Calculated properties

- Ni2AgPb (No. 139): GGA-PBEsol calculated density 12.10 g cm⁻³, ⟨dNN⟩ 2.681 Å, unit cell dimension a 4.385 Å, c 6.174 Å, minimum distance from Pb to any other atom 2.681 Å
- AuZnAs (No. 215): r2SCAN meta-GGA calculated density 9.636 g cm⁻³, ⟨dNN⟩ 2.645 Å, unit cell dimension a 6.149 Å
- Ca2MgO2I2 (No. 12): r2SCAN meta-GGA calculated density 4.004 g cm⁻³, ⟨dNN⟩ 2.355 Å, b 3.994 Å, c 8.132 Å, lattice parameter β (conventional cell) 121.9 deg, mean bond length between the Mg site and its 2 nearest neighbours 1.916 Å
- HfPt2NiGe2 (No. 115): GGA-PBEsol calculated density 13.36 g cm⁻³, ⟨dNN⟩ 2.587 Å, unit cell dimension a 3.784 Å, c 6.708 Å, mean bond length between the Pt site and its 9 nearest neighbours 2.680 Å
- NaAuSe (No. 194): GGA-PBEsol (remark: doubtful) calculated density 7.321 g cm⁻³, c 8.138 Å
- InHBrI (No. 156): r2SCAN+D3(BJ) calculated density 5.771 g cm⁻³, ⟨dNN⟩ 2.589 Å, unit cell dimension a 3.766 Å, c 30.23 Å, mean bond length between the In site and its 3 nearest neighbours 2.175 Å
- Co8RuIr (No. 156): GGA-PBEsol calculated density 11.32 g cm⁻³, ⟨dNN⟩ 2.444 Å, unit cell dimension a 2.550 Å, c 19.92 Å, mean bond length between the Ru site and its 12 nearest neighbours 2.537 Å
- SnZn4S3Se2 (No. 44): HSE06 hybrid DFT calculated density 4.479 g cm⁻³, ⟨dNN⟩ 2.431 Å, unit cell dimension a 3.954 Å, b 4.000 Å, c 29.74 Å, mean bond length between the Sn site and its 4 nearest neighbours 2.834 Å
- MgScBi (No. 129): r2SCAN meta-GGA calculated density 6.047 g cm⁻³, ⟨dNN⟩ 2.988 Å, unit cell dimension a 4.590 Å, c 7.252 Å, mean bond length between the Sc site and its 12 nearest neighbours 3.180 Å
- FeIr3 (No. 221), uniaxially strained by +0.75% along [110]: GGA-PBEsol calculated density 19.54 g cm⁻³, ⟨dNN⟩ 2.664 Å, minimum distance from Ir to its nearest neighbors 2.664 Å, longest Ir–neighbour distance in the first coordination sphere 2.685 Å, mean transverse normal strain -0.172 %; vs measured: unstrained FeIr3 (chengdeite, Pm-3m): density 19.3 g/cm³ (X-ray density)
- BaCaBiBr (No. 166): r2SCAN meta-GGA calculated density 4.858 g cm⁻³, ⟨dNN⟩ 3.240 Å, unit cell dimension a 5.305 Å, c 39.24 Å, mean bond length between the Bi site and its 4 nearest neighbours 3.224 Å
- Sr2La2CuAgO8 (Amm2): r2SCAN meta-GGA calculated density 6.418 g cm⁻³, ⟨dNN⟩ 2.117 Å, unit cell dimension a 5.553 Å, b 5.560 Å, c 12.61 Å, mean radius of the first coordination shell around the strontium site 2.687 Å
- ScTaCo4Ga2 (No. 187): r2SCAN meta-GGA calculated density 8.934 g cm⁻³, ⟨dNN⟩ 2.461 Å, unit cell dimension a 4.089 Å, c 7.717 Å, mean bond length between the Co site and its 11 nearest neighbours 2.615 Å
- Cr3Fe (Pm-3n): GGA-PBEsol (remark: doubtful) calculated density 8.071 g cm⁻³, ⟨dNN⟩ 2.282 Å, unit cell dimension a 4.434 Å, mean bond length between the Fe site and its 12 nearest neighbours 2.479 Å
- L12 TiPt3 (Pm-3m), +1% uniaxial strain along [001]: r2SCAN meta-GGA calculated density 17.39 g cm⁻³, ⟨dNN⟩ 2.763 Å, minimum distance from Ti to its nearest neighbors 2.763 Å, longest Ti–neighbour distance in the first coordination sphere 2.782 Å, mean transverse normal strain -0.345 %
- RePtSe2Te2 (No. 164): r2SCAN+rVV10 calculated density 9.420 g cm⁻³, ⟨dNN⟩ 2.615 Å, unit cell dimension a 3.756 Å, c 11.46 Å, mean bond length between the Re site and its 6 nearest neighbours 2.709 Å
- scheelite-type calcium molybdenum oxide: r2SCAN+rVV10 calculated density 4.343 g cm⁻³, ⟨dNN⟩ 1.885 Å, unit cell dimension a 5.202 Å, c 11.30 Å, mean bond length between the Ca site and its 4 nearest neighbours 2.426 Å; vs measured: density 4.255 g/cm³ (tetragonal, X-ray density), a = 5.227, c = 11.449 Å (scheelite, tetragonal, powder XRD)
- Sr2Si3O8 (C2/m): r2SCAN meta-GGA calculated density 4.363 g cm⁻³, ⟨dNN⟩ 1.853 Å, unit cell dimension a 11.67 Å, b 5.686 Å, c 4.711 Å, lattice parameter β (conventional cell) 109.4 deg
- Ta5MoSi2 (P-4m2): GGA-PBEsol calculated density 13.71 g cm⁻³, ⟨dNN⟩ 2.592 Å, unit cell dimension a 5.050 Å, c 5.017 Å, mean bond length between the Ta site and its 14 nearest neighbours 2.928 Å
- CsZn2I5 (C2): r2SCAN meta-GGA calculated density 4.363 g cm⁻³, ⟨dNN⟩ 2.771 Å, unit cell dimension a 12.81 Å, b 6.282 Å, c 8.646 Å, lattice parameter β (conventional cell) 100.6 deg
- Nb2MoO6 (P-31c): r2SCAN meta-GGA calculated density 6.162 g cm⁻³, ⟨dNN⟩ 2.010 Å, unit cell dimension a 4.972 Å, c 9.511 Å
- TaCoGe (No. 93): r2SCAN meta-GGA calculated density 10.86 g cm⁻³, ⟨dNN⟩ 2.483 Å, unit cell dimension a 5.749 Å, c 5.783 Å
- Ta2S5 (No. 15): r2SCAN meta-GGA calculated density 5.627 g cm⁻³, ⟨dNN⟩ 2.296 Å, unit cell dimension a 15.18 Å, b 6.262 Å, c 6.748 Å, lattice parameter β (conventional cell) 106.0 deg
- Zn2InSb2 (No. 139): r2SCAN meta-GGA calculated density 6.407 g cm⁻³, ⟨dNN⟩ 2.884 Å, unit cell dimension a 4.042 Å, c 15.52 Å, minimum distance from In to any other atom 3.518 Å
- AuSn2Te3 (Immm): r2SCAN meta-GGA calculated density 7.895 g cm⁻³, ⟨dNN⟩ 3.014 Å, unit cell dimension a 4.357 Å, b 6.150 Å, c 12.83 Å, mean bond length between the Au site and its 6 nearest neighbours 2.990 Å
- CrAl (No. 63): GGA-PBEsol calculated density 5.069 g cm⁻³, ⟨dNN⟩ 2.448 Å, unit cell dimension a 2.549 Å, b 9.728 Å, c 4.173 Å, mean bond length between the Al site and its 2 nearest neighbours 2.484 Å
- Nb3SnGe5 (No. 5): r2SCAN meta-GGA calculated density 8.275 g cm⁻³, ⟨dNN⟩ 2.681 Å, unit cell dimension a 5.054 Å, b 8.775 Å, c 6.884 Å, lattice parameter β (conventional cell) 90.36 deg
- In2B2Al3P7 (No. 160): r2SCAN meta-GGA calculated density 3.356 g cm⁻³, ⟨dNN⟩ 2.232 Å, unit cell dimension a 3.779 Å, c 65.91 Å, mean radius of the first coordination shell around the phosphorus site 2.317 Å
- rock-salt cadmium monosulfide, -1.5% isotropic strain within the (110) plane: HSE06 hybrid DFT calculated density 5.999 g cm⁻³, ⟨dNN⟩ 2.688 Å, minimum distance from S to its nearest neighbors 2.688 Å, longest S–neighbour distance in the first coordination sphere 2.728 Å, perpendicular strain ε⊥ along the (110) normal 1.362 %; vs measured: unstrained CdS (hexagonal, P63mc): density 4.82 g/cm³ (298 K)
- MgIn2Te4 (magnesium indium telluride) (No. 40): r2SCAN meta-GGA calculated density 5.006 g cm⁻³, ⟨dNN⟩ 2.791 Å, unit cell dimension a 8.985 Å, b 8.961 Å, c 12.60 Å, mean bond length between the In site and its 4 nearest neighbours 2.828 Å; vs measured: MgIn2Te4 (β-Cu2HgI4 type, I-42m): density 5.39 g/cm³
- Au3BiTe4 (No. 12): r2SCAN meta-GGA calculated density 9.834 g cm⁻³, ⟨dNN⟩ 2.805 Å, unit cell dimension a 11.62 Å, b 8.463 Å, c 4.503 Å, lattice parameter β (conventional cell) 91.92 deg
- BaLaS2F (No. 129): HSE06 hybrid DFT calculated density 4.582 g cm⁻³, ⟨dNN⟩ 2.689 Å, unit cell dimension a 4.213 Å, c 14.68 Å, mean radius of the first coordination shell around the sulfur site 2.956 Å